DFT results

Compound; Symmetry; Case; Theory; Remark; Result; measured
AuCu₃Zn₄; P4/mmm; -; r2SCAN+SOC; -; cell volume per atom 13.3 Å^3/atom; -
Al4SbAs3; Pm-3m; -; LDA; -; "polycrystalline shear wave velocity 2.054 km s⁻¹; Debye temperature (elastic) 258.7 K"; -
ScPb₂NbO₆; Amm2; -; PBEsol; -; cell volume per atom 13.7 Å^3/atom; -
CdHg2ZnS4; Cm; -; rMS-RPBEl; -; reciprocal of the direction-averaged inverse hole effective mass 0.225 m0; -
Ga5PAs3Sb; R3m; +2.25% uniaxial strain along [11-20]; PBEsol; -; calculated band gap 0.00 eV; -
Ga₃Al₃P₂Sb₄; P3m1; -; PBEsol; without LO-TO splitting; top zone-centre optical mode 411 1/cm; -
Zr₄Fe₄AlGa; C2/m; -; rev-vdW-DF2; -; calculated band gap 0.00 eV; -
SrHfIrAl; F4̄3m; -; vdW-DF3-opt1; -; cell volume per atom 18.9 Å^3/atom; -
Hf3MoSe5Te3; P3m1; -; rev-vdW-DF2; -; calculated band gap 0.00 eV; -
CdZn₂Se₂Te; Cmc2₁; -; HSE06; -; calculated minimum direct band gap 2.000 eV; -
MgIn2Se4; I-42m; +1.6% biaxial strain in the (110) plane, other dimensions held; HSE06; -; "avg. NN distance r_NN 2.606 Å; shortest Mg–X distance (X in the first shell) 2.603 Å; longest center-to-vertex distance in the Mg coordination polyhedron 2.605 Å"; -
CaMg₂S₃; Immm; -; PBEsol; -; m_e* 0.44 m0; -
Zr₂TiNi; P4/mmm; -; HSE06; -; "density of states within about 0.2 eV of the Fermi energy 0.797 states/eV per atom; Fermi-surface average of v_F 3.422 10⁵ m/s"; -
Cs₂KOI; P4/mmm; -; PBEsol+D4; -; m_e* 0.35 m0; -
Na2HgSiS2Se2; Fmm2; -; r2SCAN+SOC; -; m_e* 0.22 m0; -
MgAlGaSnAs₄; I4̄; at 3 GPa; HSE06; -; cell volume per atom 24.1 Å^3/atom; -
Ni3SbSn2; P6/mmm; -; r2SCAN; -; out-of-plane (c-axis) ρλ product 8.424 10⁻¹⁶ Ω m²; -
LiCuSi4P6; Cm; -; r2SCAN; -; E_form -0.32 eV atom⁻¹; -
La₂Ga₂Te₃Se; Pm; -; HSE06; -; "average distance from Se to the nearest atom 2.542 Å; average distance from Te to the nearest atom 2.817 Å"; -
In₂GaBSb₃P; Pmm2; -; r2SCAN; -; calculated band gap 0.00 eV; -
nickel disilicide; Fm3̄m; biaxial ε_∥ = +0.75%, (110) plane; PBEsol; without LO-TO splitting; top zone-centre optical mode 333 1/cm; -
In₄GaAlAs₆; P3m1; -; r2SCAN; doubtful: the gap is so narrow that the bands may be inverted; reciprocal of the direction-averaged inverse hole effective mass 0.074 m0; -
Co₂HfSi₂; I4/mmm; biaxial ε_∥ = -3%, (100) plane; r2SCAN+SOC; -; cell volume per atom 12.6 Å^3/atom; -
MgIn2ZrN4; I-42m; -; r2SCAN+D3(BJ)-ATM; -; reciprocal of the direction-averaged inverse hole effective mass 1.988 m0; -
HfRu2Cd; P4/mmm; -; LDA; -; "density of states within about 0.2 eV of the Fermi energy 1.215 states/eV per atom; Fermi-surface average of v_F 2.700 10⁵ m/s; maximum atom-resolved spin moment 0.000 μ_B"; -
VRuCoSi₃; R3m; biaxial ε_∥ = -1%, (0001) plane; PBEsol; -; "density of states within about 0.2 eV of the Fermi energy 0.642 states/eV per atom; strain-induced change in total energy 2.465 meV per atom; half-trace of the in-plane stress tensor (compression negative) -3.121 GPa"; -
copper nitride; Pm3̄m; biaxial ε_∥ = +2.4%, (110) plane; MACE-MPA-0 (machine-learned potential); -; cell volume per atom 14.2 Å^3/atom; unstrained Cu3N (Pm-3m): volume = 13.87 Å³/atom (diffraction)
MoVW2; F-43m; -; WC; -; "density of states within about 0.2 eV of the Fermi energy 0.457 states/eV per atom; Fermi-surface average of v_F 7.063 10⁵ m/s"; -
Sc₄Au₆LiCu; I4mm; -; PBEsol; -; "second-order elastic constant C33 218.7 GPa; second-order elastic constant C44 47.55 GPa; Poisson's ratio (Hill) 0.325; isotropic aggregate V_P 3.953 km s⁻¹; polycrystalline shear wave velocity 2.011 km s⁻¹; Debye temperature (elastic) 259.4 K"; -
TiPt₂Se₄Te₂; P3̄m1; -; LDA; -; "density of states within about 0.2 eV of the Fermi energy 0.499 states/eV per atom; maximum atom-resolved spin moment 0.001 μ_B"; -
CaZn₂As₂; P3̄m1; biaxial ε_∥ = -3%, (0001) plane; LDA; -; reciprocal of the direction-averaged inverse hole effective mass 0.146 m0; -
Pt3Cd2Cu; P-3m1; -; OFR2; -; density of states within about 0.2 eV of the Fermi energy 0.539 states/eV per atom; -